First-principles data

compound; symmetry; case; theory; V/N [A^3/atom]; experiment
2H-AlN; -; +1.5% biaxial strain in the (0001) plane; MEAM (force field); 10.6; unstrained AlN (P63mc): volume = 10.43 Å³/atom (diffraction)
Pd6AlBBi; P-6; -; GGA-PBEsol; 14.7; -